Computed values

At the PBE level, Zn$_5$Cu$_4$Ni [No. 123] ((001) biaxial strain, ε = +0.8%) shows a volume of 13.0 Å³/atom. According to PW91, PbZrTe3 [P63/mmc] (remark: doubtful: it includes the strain energy of another functional's geometry) has a formation energy of -0.39 eV/atom. At the PBE level, TaAlO$_4$ [No. 109] shows a volume of 10.6 Å³/atom. When TaAlO4 (C2/m) is measured, the volume is 11.73 Å³/atom (diffraction). According to WC, ordered Zr$_{0.5}$Ti$_{0.5}$O$_2$ [No. 115] (remark: doubtful: it includes the strain energy of another functional's geometry) has a formation energy of -3.28 eV/atom. Experimentally, ZrTiO4 (Pbcn) has a formation enthalpy of -2024.1 kJ/mol (298 K).